compound  space group  lab value  functional  result
Ni2CuAl2  P3m1  -  SevenNet-l3i5 (machine-learned potential)  formation energy -0.40 eV per atom
α-PbO2-type tin dioxide  No. 60  a = 4.714, b = 5.727, c = 5.214 Å (powder, X-ray diffraction, on the paper's own axes); SnO2 (tetragonal, P42/mnm): density = 7 g/cm³  DFT-HSE06  lattice constant a 4.726 Å; lattice constant b 5.743 Å; lattice constant c 5.232 Å; density 7.050 g/cm³; mean distance to the nearest neighbour 2.032 Å; mean distance from Sn to its 6 nearest neighbours 2.066 Å